{"formula": "antifluorite K2O", "sg": "Fm-3m", "case": "-0.8% uniaxial strain along [111]", "xc": "PBE0@PBE", "calculated smallest direct gap [eV]": 4.573}
{"formula": "In3GaSe3S", "sg": "P3m1", "xc": "GW (G₀W₀@PBEsol)", "calculated band gap [eV]": 1.07}
{"formula": "B31 NiSi", "xc": "DFT (LDA)", "density of states within about 0.2 eV of the Fermi level [states/eV per atom]": 0.248}
{"formula": "orthorhombic Hf3 O8 Zr1", "sg": "Cmmm", "case": "at 10 GPa", "xc": "DFT (r2SCAN)", "calculated band gap [eV]": 4.10}
{"formula": "trigonal B1 Si2 Ta1", "sg": "P3m1", "case": "on the lattice of TaBGe2", "xc": "DFT-PBEsol", "remark": "without LO-TO splitting", "top optical phonon [cm-1]": 569}
{"formula": "BaCaTi2O6", "sg": "P4mm", "xc": "rigid-ion Morse (force field)", "remark": "doubtful: it relaxed to a cell whose proportions differ from the given one's by over 8%", "lowest optical phonon at the zone centre (negative if imaginary) [cm⁻¹]": 88.11}
{"formula": "ε-FeSi", "sg": "P213", "xc": "PET-OMat-S (machine-learned potential)", "volume [Å³/atom]": 11.0}
{"formula": "hexagonal Mo1 P1", "sg": "P63/mmc", "case": "+1.5% uniaxial strain along [1-100]", "xc": "DFT (r2SCAN)", "volume [Å³/atom]": 14.6, "observed": "unstrained Mo1 P1 (P-6m2): volume 14.35 Å³/atom (diffraction)"}
{"formula": "antifluorite Mg2Si", "xc": "GW (G₀W₀@PBE)", "calculated band gap [eV]": 0.63, "observed": "band gap 0.77 eV (antifluorite, 0 K, indirect)"}
{"formula": "rhombohedral C4 Hf3 Zr1", "sg": "R-3m", "case": "-2.25% uniaxial strain along [0001], other dimensions held", "xc": "DFT-PBEsol", "density of states within about 0.2 eV of the Fermi level [states/eV per atom]": 0.141}
{"formula": "monoclinic O10 Ta3 V1", "sg": "Pm", "case": "on the lattice of Ta3NbO10", "xc": "PBE+U", "calculated smallest direct gap [eV]": 1.653}
{"formula": "tetragonal Ge1 O4 Sn1", "sg": "I-4m2", "xc": "HSE06@PBE", "calculated band gap [eV]": 2.74}